Simulation summary

Calculations on MgSnP2O8 [C2/m, #12] with DFT (PBEsol) yield a shear modulus (Hill average) of 60.14 GPa, a Young's modulus (Hill average) of 145.2 GPa, a Poisson's ratio (Hill average) of 0.207, a longitudinal speed of sound in a polycrystal of 6.369 km/s and a transverse speed of sound in a polycrystal of 3.871 km/s. With r2SCAN meta-GGA, we obtain for Pb4GeSn3 [Cmm2, #35] a volume of 37 Å³ per atom. Calculations on LiHgBr3 [C2/m, #12] ((001)-plane biaxial strain: -0.5%) with rVV10 yield a lowest optical phonon at the zone centre (negative if imaginary) of 14.16 cm⁻¹. Calculations on W4S5Se3 [P3m1] with HISS+SOC yield a calculated band gap of 0.7 eV. With MS-PBEl, we obtain for Cu5AgSi [P4/mmm, #123] an energy of formation of 0.1 eV per atom. Calculations on AuCuAl2Se4 [I-4, #82] with CAM-B3LYP yield a calculated band gap of 4.4 eV. Calculations on Ga2AlNSb2 [Imm2] with DFT (PBEsol) yield a volume of 21 Å³ per atom. Calculations on Ga3AlP3Sb [Amm2, #38] with GFN1-xTB (tight binding) yield a shear modulus (Hill average) of 33.30 GPa, a Young's modulus (Hill average) of 85.53 GPa, a Poisson's ratio (Hill average) of 0.284, a Vickers hardness (empirical estimate) of 5.029 GPa, a longitudinal speed of sound in a polycrystal of 5.257 km/s and a transverse speed of sound in a polycrystal of 2.887 km/s. Calculations on AlB2-type CrB2 [P6/mmm, #191] ([1-100], [11-20] shear strain component = +0.75%) with LAK yield a calculated band gap of 0.0 eV. Measurements on unstrained CrB2 (P6/mmm) find a band gap of 0 eV (a metal, no gap). Calculations on Au3CuAg2 [C2/m, #12] (uniaxial strain ε = +3% along [010]) with MGGAC yield a density of states within about 0.2 eV of the Fermi level of 0.264 states/eV per atom. With HSE06 hybrid DFT, we obtain for MgScTi2N [P4/mmm, #123] a volume of 16 Å³ per atom. Calculations on KTlS [P21/m, #11] with r2SCAN+rVV10+SOC yield a calculated band gap of 1.7 eV.